DFT results

PBEsol gives Pb7SnS4Se4 [Cmmm] (-0.5% biaxial strain in the (100) plane) a ΔE vs. the undeformed cell of 0.485 meV per atom and a mean in-plane normal stress in the tension-positive convention of -0.543 GPa.
PBEsol predicts that Fe2MnNi5Pt4 [#25] ([100] axis strained uniaxially by -3%) has a unit cell dimension a of 3.554 Å, a lattice parameter b of 3.729 Å, a unit cell dimension c of 11.18 Å, a D_calc of 13.90 g/cm^3, an average nearest-neighbour interatomic distance of 2.514 Å and a minimum first-shell distance around Ni of 2.419 Å.
PBEsol gives N4Nb2TiZr [#160] ((0001) in-plane biaxial strain of +2%) a volume per atom of 11 A^3/atom.
LDA predicts that Ba3Hf2O9Zr [#123] ([001] axis strained uniaxially by -3%) has an average Poisson strain of 0.610 %.
r²SCAN gives PbS2Sn [#166] a volume per atom of 25 A^3/atom.
PBEsol predicts that O6Si2Sn [#5] ((001) in-plane biaxial strain of -1.6%) has a unit cell dimension a of 9.051 Å, a lattice parameter b of 4.792 Å, a unit cell dimension c of 5.724 Å, a D_calc of 3.624 g/cm^3, an average nearest-neighbour interatomic distance of 1.662 Å and a minimum first-shell distance around Si of 1.623 Å.
GW (G0W0@PBE) gives rhombohedral potassium niobate ((0001) in-plane biaxial strain of -0.8%) a calculated smallest direct gap of 4.676 eV.
SevenNet-0 (machine-learned potential) gives Ge3Sc2Se3Te3 [#12] a volume per atom of 27 A^3/atom.
PBE+D3(BJ) gives I6TiV [#162] ([0001] axis strained uniaxially by -0.5%) a unit cell dimension a of 6.972 Å, a unit cell dimension c of 6.439 Å, a D_calc of 5.271 g/cm^3, an average nearest-neighbour interatomic distance of 2.753 Å, a minimum first-shell distance around I of 2.753 Å and a maximum distance from I to its first-shell neighbors of 2.754 Å.
PBEsol predicts that tetragonal perovskite NbO3Sr [#140] has a volume per atom of 13 A^3/atom. When NbO3Sr (Pnma) is measured, the volume is 13.07 Å³/atom (diffraction).
r2SCAN+rVV10 gives PtTe2 [P-3m1] a softest optical mode frequency at q = 0 (negative if unstable) of 107.3 cm-1.
LDA predicts that BaO6PbZr2 [#225] has a calculated bandgap of 2.8 eV.
PBEsol gives Li2TaNbO6 [I4mm] (+0.75% biaxial strain in the (001) plane) a relative change in the (001) interplanar spacing of -0.640 %.
PBEsol gives CuILuN [#156] (remark: doubtful) a static dielectric constant of 21.
PBEsol gives Ga3NPAs [P3m1] (on the lattice of Al3NPAs) an average DOS within approximately ±0.2 eV of the Fermi level of 0.083 states/eV per atom, a G_Hill of 45.54 GPa, a modulus of elasticity (Hill average) of 118.4 GPa, a C11 of 155.7 GPa, a C12 of 69.93 GPa and a C13 of 57.94 GPa.
rSCAN predicts that a 2D form of gallium nitride (remark: doubtful) has a softest optical mode frequency at q = 0 (negative if unstable) of 281.1 cm-1.
LDA gives Pb3S2Se [#139] a G_Hill of 35.67 GPa, a modulus of elasticity (Hill average) of 89.97 GPa, a C11 of 108.6 GPa, a C12 of 65.25 GPa, a C13 of 14.28 GPa and a C33 of 159.8 GPa.
WC predicts that MoO6Tl2 [#162] (remark: doubtful: it includes the strain energy of another functional's geometry) has an E_f of -1.1 eV/atom.
PW91 gives magnesium oxide (uniaxial ε_[110] = +1.5%, ε⊥ = 0) an electron effective mass of 0.34 m_0.
LDA predicts that Co3PtSi8 [#47] has an E_f of -0.6 eV/atom.
MACE-MPA-0 (machine-learned potential) gives fluorite-type chromium dihydride (remark: not the ground state) a G_Hill of 71.90 GPa, a modulus of elasticity (Hill average) of 175.3 GPa, a C11 of 217.1 GPa, a C12 of 47.71 GPa, a C44 of 64.44 GPa and a ν (Hill average) of 0.220.
MACE-MPA-0+D3(BJ) (machine-learned potential) predicts that indium fluoride [#221] ((110) in-plane biaxial strain of -2%) (remark: without LO-TO splitting) has a highest phonon wavenumber at q = 0 (without LO–TO splitting) of 589 cm-1.
PBEsol gives Ge3N8Si3 [#143] ((11-20) in-plane biaxial strain of +3%) a calculated bandgap of 2.9 eV.
PET-OMat-S (machine-learned potential) predicts that manganese titanate-I ([1-100]–[11-20] shear strain: +1.12%) has a ΔE vs. the undeformed cell of 0.320 meV per atom and a stress in shear of 0.804 GPa.